Computed values

Crystal	Space group	Case	Theory	Volume [Å3/atom]	measured
GaAl3AsBi3	P3m1	-	SCAN+rVV10	29	-
Ca2Co4Si2GeSb	Amm2	-	DFT-PBEsol	16	-
ordered Mg0.25Hg0.75S0.25Te0.75	Amm2	-	DFT-PBEsol	32	-
Ti3Cu2	I4/mmm	-	optPBE-vdW	15	-
2H-tungsten disulfide	-	-	BEEF-vdW	20	volume = 17.68 Å³/atom (diffraction)
ordered In0.5Ga0.5AlO3	R-3	uniaxially strained by -0.5% along [0001]	DFT-PBEsol	11	-
ZnGaAsS	R3m	+1.5% equibiaxial strain in (0001)	DFT-PBEsol	21	-
Ga2Al2AsN3	P3m1	-	DFT-PBEsol	14	-
Ag3VTe4	P-43m	-2% biaxial strain in the (110) plane	DFT-PBEsol	30	-
ordered Cd0.25Zn0.75Se	P-4m2	-	TM	24	-
HfPbSe3Te	P3m1	+0.8% equibiaxial strain in (0001)	rVV10	29	-
ordered TiS0.4Se1.2Te0.4	P3m1	-1% equibiaxial strain in (0001)	r²SCAN+rVV10	22	-